Simulation summary

N2Sn [P-6m2, hexagonal] | r2SCAN | formation energy per atom 0.75 eV per atom
Ca3WO6 (tricalcium tungstate) [R-3, rhombohedral] | r²SCAN+U | formation energy per atom -3.06 eV per atom; vs experiment: Ca3WO6 (P21/c): formation enthalpy = -2930 kJ/mol (298 K, thermochemical tables)
Ni20P6Ti3 [R3m, rhombohedral] | r2SCAN | formation energy per atom -0.49 eV per atom
Au11BaSn [C2/m, monoclinic] | r2SCAN | formation energy per atom -0.22 eV per atom